Benchmark for Na2Lu2B2TeO10 (P21/c)

### Volume
| source | value | notes |
|---|---|---|
| experiment | 11.66 Å³/atom | 293 K, diffraction |
| r²SCAN | 11.66 Å³/atom | calculated |
| r²SCAN+rVV10 | 11.53 Å³/atom | calculated |